Simulation summary

| Crystal | Symmetry | System | measured | Functional | Remark | Result |
|---|---|---|---|---|---|---|
| Ba4SSe3 | P4/mmm | - | - | LDA | - | atomic volume 33.5 Å^3/atom |
| T′-La2CuO4 | I4/mmm | +1% biaxial strain in the (110) plane | unstrained La2CuO4 (Cmce): volume = 13.58 Å³/atom (diffraction) | PBEsol | - | atomic volume 14.2 Å^3/atom |
| YRu | P6_3/mmc | - | - | HSE06 | - | incompressibility 106 GPa |
| chalcopyrite ZnSnAs2 | - | uniaxial [001] strain of -1.6% | unstrained ZnSnAs2 (I-42d): volume = 25.04 Å³/atom (diffraction) | vdW-DF2 | - | atomic volume 28.7 Å^3/atom |
| BeGaAlSe4 | I-4 | +1.6% biaxial strain in the (001) plane | - | r²SCAN+D3(BJ) | - | energy difference ΔE with respect to the unstrained lattice 2.853 meV per atom; direction-averaged in-plane stress σ_ip (positive for tension) 1.263 GPa |
| β-TeO3 | - | under biaxial strain of +2.4% in the (0001) plane | unstrained TeO3 (VF3-type rhombohedral (phase I, beta-TeO3), R-3c): band gap = 3.25 eV (powder) | MN12-SX | - | computed VBM–CBM gap 3.08 eV |
| Lu2RuAgC | P4/mmm | - | - | HISS | - | computed VBM–CBM gap 0.00 eV |
| CdZnPb2SbP3 | P1 | under 8 GPa pressure | - | r2SCAN | - | lattice parameter a 5.765 Å; lattice constant b 5.819 Å; cell length c 7.102 Å; D_calc 6.836 g cm⁻³; average nearest-neighbor distance 2.408 Å; average distance from the Pb site to its 4 nearest neighbors 2.615 Å |
| BaSrOsH6 | F-43m | - | - | HSE06 | - | polycrystalline longitudinal elastic wave velocity v_l 3.804 km/s; polycrystalline transverse sound velocity 2.117 km/s; Debye temperature from elastic constants 295.6 K |
| NiZrF6 | Fm-3m | under biaxial strain of -1.5% in the (001) plane | - | HSE06 | - | maximum local spin moment 1.812 μB; energy difference ΔE with respect to the unstrained lattice 5.555 meV per atom; direction-averaged in-plane stress σ_ip (positive for tension) -3.853 GPa |
| SbNbO4 | Cmc21 | +1.6% biaxial strain in the (001) plane, other dimensions held | - | HSE06 | without LO-TO splitting | highest phonon wavenumber at q = 0 (without LO–TO splitting) 893 cm⁻¹ |
| Ga7AlS8 | P3m1 | - | - | GW (G0W0 from HSE06) | - | computed VBM–CBM gap 2.59 eV |
| Cs2O8IBr | I-4m2 | under biaxial strain of +0.5% in the (001) plane | - | LDA | - | energy difference ΔE with respect to the unstrained lattice 0.144 meV per atom; direction-averaged in-plane stress σ_ip (positive for tension) 0.230 GPa |
| CsRbHgO2 | I4mm | - | - | PBEsol | - | wavenumber of the lowest-lying optical phonon at the Brillouin zone centre (negative if imaginary) 51.74 cm⁻¹; isotropic average of the lattice thermal conductivity tensor at 300 K 0.925 W/mK; lattice contribution to the thermal conductivity normal to the c axis at 300 K 0.807 W/mK; c-axis lattice thermal conductivity at 300 K 1.161 W/mK; mean κ_lat of the monoisotopic crystal at T = 300 K 0.926 W/mK; ε_∞ (isotropic average) 3.267 |
| K3Sc3Se2STe3 | Cm | uniaxial [100] strain of -0.8% | - | r²SCAN+SOC | - | atomic volume 28.5 Å^3/atom |
| Tl2Cu6SeS3 | Cm | - | - | PBEsol | - | computed VBM–CBM gap 0.22 eV |